Q: What does rev-vdW-DF2 give for Nb4TaSe2S2 (space group C2/m, monoclinic)?
A: The calculated band-gap energy is 0.00 eV.

Q: What does LDA give for the (100) surface of Pd7AlGe2 (space group I4/mmm) (4.0 Å film)?
A: The electronic DOS in a window of about ±0.2 eV centered on the Fermi energy is 0.500 states/eV per atom.

Q: What does HSE06+D3(BJ) give for ZrS3 (space group P21/m, monoclinic)?
A: The cell volume per atom is 19.7 A^3/atom.

Q: What does r²SCAN+D3(BJ)-ATM give for Sc5Si2Sb (space group Fmmm, orthorhombic)?
A: The electronic DOS in a window of about ±0.4 eV centered on the Fermi energy is 1.098 states/eV per atom.

Task: estimate the r2SCAN result for a (10-10) slab of BiKS2 (space group P-3m1, trigonal) (14.0 Å film).
Answer: electron affinity (EA) 3.37 eV

Q: What does r²SCAN+SOC give for a (110) slab of Mo4VTa5 (space group P4/mmm, tetragonal) (9.0 Å film)?
A: The WF is 4.72 eV.

Task: estimate the HSE06 result for neutral O_{i} in Rh5Ir4 (space group I4/mmm, tetragonal) (27-atom cell).
Answer: electronic DOS in a window of about ±0.4 eV centered on the Fermi energy 0.921 states/eV per atom

Q: What does r2SCAN give for Ga substituting for Al in TaRuCoAl (space group F-43m) (1 in 8)?
A: The lattice parameter a is 6.060 Å, the average of the 8 shortest interatomic distances from the doping site is 2.636 Å and the relative change in mean atomic volume is -0.001 %.

Task: estimate the TPSSh result for Sn3Hg2CdAg6S6Se6 (space group P1, triclinic).
Answer: calculated band-gap energy 0.53 eV

Task: estimate the PET-MAD-S 1.6 (machine-learned potential) result for a (110) slab of AuScBaTe3 (space group Cmcm, orthorhombic) (4.2 Å film) (remark: doubtful: the cells may differ in a second way, such as a distortion that only some of them made, so their differences needn't come from the stated change).
Answer: surface energy 0.49 J/m²

Task: estimate the r2SCAN result for In3PtY4 (space group P4/mmm, tetragonal).
Answer: lattice parameter a 3.552 Å and c lattice constant 15.96 Å

Task: estimate the vdW-DF-C09 result for neutral Vac_{S} (next to 3 In and 1 Zn) in hexagonal In2ZnS4 (space group P63mc, hexagonal) (42-atom cell, from the pure elements) (remark: doubtful: it includes the strain energy of another functional's geometry).
Answer: defect formation enthalpy ΔHf 2.09 eV

Q: What does r2SCAN give for Ga_{Cd} (site 2 of 2) in HgCd2Mg3S6 (space group Cm, monoclinic) (1 in 6)?
A: The lattice parameter a is 13.48 Å, the unit-cell parameter b is 4.101 Å, the c lattice constant is 11.52 Å, the average of the 4 shortest interatomic distances from the doping site is 2.323 Å and the relative change in mean atomic volume is -0.202 %.

Q: What does r2SCAN give for Bi_{Sb} (site 4 of 6) in ordered Ga0.5Al0.5As0.25Sb0.75 (space group Cm, monoclinic) (1 in 18)?
A: The lattice parameter a is 7.414 Å, the unit-cell parameter b is 4.286 Å, the c lattice constant is 28.05 Å, the average of the 4 shortest interatomic distances from the doping site is 2.701 Å and the relative change in mean atomic volume is 0.400 %.

Q: What does PBEsol give for B20 CoGe (space group P213, cubic)?
A: The calculated band-gap energy is 0.00 eV.
As measured, it has a band gap of 0 eV (metallic, no gap).

Task: estimate the AM05 result for a (100) slab of LaMgNO (space group Pca21, orthorhombic) (14.2 Å film).
Answer: calculated band-gap energy 1.50 eV

Q: What does r2SCAN give for Ge_{B} in Mg3BN3 (space group P4/mmm, tetragonal) (1 in 8) (remark: doubtful)?
A: The net spin magnetic moment per cell is 0.333 Bohr magnetons and the max. atomic spin moment ms is 0.154 Bohr magnetons.

Q: What does GAM give for MnP-type PtSi?
A: The electronic DOS in a window of about ±0.4 eV centered on the Fermi energy is 0.241 states/eV per atom.

Task: estimate the r2SCAN result for In_{Hg} (site 1 of 2) in ZnHg2Te3 (space group P3m1, trigonal) (1 in 8).
Answer: ΔE_sub 0.03 eV

Task: estimate the PET-OMat-S (machine-learned potential) result for Al4GaFe7 (space group P-3m1, trigonal).
Answer: cell volume per atom 12.3 A^3/atom

Task: estimate the r2SCAN result for Ca3Cu2 (space group P4/mbm).
Answer: electronic DOS in a window of about ±0.4 eV centered on the Fermi energy 0.643 states/eV per atom

Q: What does HSE06 give for a (001) slab of ZnNaKO2 (space group C2/c, monoclinic) (4.4 Å film)?
A: The calculated lowest direct bandgap is 3.050 eV.

Task: estimate the r²SCAN+D3(BJ)+SOC result for a neutral Sb vacancy in CaZnSbH (space group P3m1) (36-atom cell, from the pure elements) (remark: doubtful).
Answer: defect formation enthalpy ΔHf 2.86 eV

Task: estimate the TM result for neutral Vac_{Al} in Al2Pt7CaBa2 (space group R-3m, rhombohedral) (48-atom cell).
Answer: electronic DOS in a window of about ±0.4 eV centered on the Fermi energy 0.401 states/eV per atom

Task: estimate the MGGAC result for MgSnAt4 (space group C2/m).
Answer: calculated band-gap energy 2.12 eV

Q: What does HSE06 give for Al_{Ge} in ordered Sn0.125Ge0.125Si0.75 (space group P3m1, trigonal) (1 in 4)?
A: The calculated largest eigenvalue gap in the neighborhood of the Fermi level is 0.431 eV and the calculated electronic gap between occupied and empty levels is 0.000 eV.

Task: estimate the rVV10 result for a (10-10) slab of Ti6GeSi2 (space group P-62m, hexagonal) (17.8 Å film).
Answer: electronic DOS in a window of about ±0.2 eV centered on the Fermi energy 0.903 states/eV per atom

Task: estimate the r2SCAN result for a (100) slab of NaBH3 (space group P-1, triclinic) (14.3 Å film).
Answer: distance between the top and bottom atomic planes of the slab 14.71 Å and shortest interatomic contact 1.200 Å

Q: What does r2SCAN give for Cu16Au3AgHf4 (space group P-43m, cubic)?
A: The electronic DOS in a window of about ±0.4 eV centered on the Fermi energy is 0.408 states/eV per atom and the mixing enthalpy with respect to F-43m HfAuCu4 and F-43m HfAgCu4 is -1.007 meV per atom.

Q: What does HSE06 give for the (110) surface of BaSr3S4 (space group P4/mmm) (6.1 Å film)?
A: The surface energy is 0.36 J/m².

Q: What does HSE06 give for I_{Se} (4-fold site) in CuScBaSe3 (space group Cmcm, orthorhombic) (1 in 18)?
A: The ΔE_sub is 1.98 eV.

Task: estimate the DD-RSH-CAM result for neutral In_{Al} (site 1 of 4) in ordered In0.25Al0.75P (space group P-4m2, tetragonal) (32-atom cell).
Answer: calculated largest eigenvalue gap in the neighborhood of the Fermi level 2.161 eV and calculated electronic gap between occupied and empty levels 2.161 eV